Calculated properties

Hg3Mg2OTe4 (R3m) / MACE-MPA-0 (machine-learned potential) / atomic volume: 32.2 Å^3/atom
BiIK2O6 (Fm-3m) / LDA / atomic volume: 14.7 Å^3/atom
CdGaAlSTeSe2 (P1) / r²SCAN / atomic volume: 27.1 Å^3/atom
BaSe3 (barium selenide) (P-421m) / r²SCAN / atomic volume: 29.0 Å^3/atom [expt.: volume = 28.15 Å³/atom (diffraction)]
Ga5In3As8 (P3m1) / r²SCAN+rVV10 / atomic volume: 24.6 Å^3/atom
wurtzite TeZn (P63mc) / Stillinger-Weber (force field) / atomic volume: 28.4 Å^3/atom [expt.: volume = 27.59 Å³/atom (diffraction)]
Mg4Zn3Ga (P4/mmm) / SevenNet-l3i5 (machine-learned potential) / atomic volume: 18.4 Å^3/atom
FeIr2Rh intermetallic (I-4m2), under 6 GPa / LDA (remark: doubtful) / atomic volume: 12.6 Å^3/atom
LaYInZn (F-43m) / GGA-PBEsol / atomic volume: 25.9 Å^3/atom
SrCuCrAs2 (strontium copper chromium arsenide) (F222) / HSE / atomic volume: 20.8 Å^3/atom
Cd3ZnTe3S (Pmm2), -2% uniaxial strain along [001] / r²SCAN / atomic volume: 30.6 Å^3/atom
CaCoCu2O4 (calcium cobalt copper oxide) (P4/mmm) / CHGNet 0.3.0 (machine-learned potential) / atomic volume: 12.5 Å^3/atom
Br2O2SmY (Imma), +1% equibiaxial strain in (001) / MACE-MPA-0+D3(BJ) (machine-learned potential) / atomic volume: 20.7 Å^3/atom
Mg3Cu2ZnSi2 (magnesium copper zinc silicide) (P3m1) / HSE / atomic volume: 16.7 Å^3/atom
Rb2CaThO4 (rubidium calcium thorium oxide) (P2/m) / r²SCAN / atomic volume: 18.4 Å^3/atom
Ti6Ga2C (titanium gallium carbide) (P-62m) / HSE / atomic volume: 14.6 Å^3/atom
W2AlC (tungsten aluminum carbide) (P63/mmc), -2.25% equibiaxial strain in (10-10) / HSE12s / atomic volume: 12.7 Å^3/atom
AuSTe2 (Cm) / r²SCAN+SOC / atomic volume: 27.2 Å^3/atom
C6CrSi2W3 (P3m1) / r²SCAN / atomic volume: 11.8 Å^3/atom
TaS (tantalum sulfide) (P63/mmc) / HSE / atomic volume: 15.1 Å^3/atom
VCo intermetallic (P21/m) / CHGNet 0.3.0 (machine-learned potential) / atomic volume: 11.9 Å^3/atom
ZrP2O6F2 (P-3m1) / r²SCAN+D3(BJ) / atomic volume: 13.6 Å^3/atom
InAl6P7 (indium aluminum phosphide) (Imm2) / MACE-MPA-0 (machine-learned potential) / atomic volume: 21.5 Å^3/atom
Ca2MgNSb (P4/mmm) / r²SCAN0+SOC / atomic volume: 20.5 Å^3/atom
Ni2CuIn (P4/mmm) / SCAN / atomic volume: 12.7 Å^3/atom
C3Ge2Si2Sn3 (Cm) / HSE / atomic volume: 16.9 Å^3/atom
Ba2CuO3 (barium copper oxide) (Immm) / GGA-PBEsol / atomic volume: 16.5 Å^3/atom
CHfMoN (P-6) / MACE-MPA-0 (machine-learned potential) / atomic volume: 11.9 Å^3/atom
Ca4GeO8Si (F222) / vdW-DF3-opt2 / atomic volume: 13.5 Å^3/atom
SrPd2P2 (strontium palladium phosphide) (P4/mmm) / PET-OMat-S (machine-learned potential) / atomic volume: 18.1 Å^3/atom [expt.: SrPd2P2 (I4/mmm): volume = 17.48 Å³/atom (diffraction)]
HfTi2AlB (hafnium titanium aluminum boride) (P4/mmm) / r²SCAN / atomic volume: 16.5 Å^3/atom
Zr2Sn2PtS10 (P-3m1), at 0.5 GPa / HSE06+D3(BJ) / atomic volume: 20.4 Å^3/atom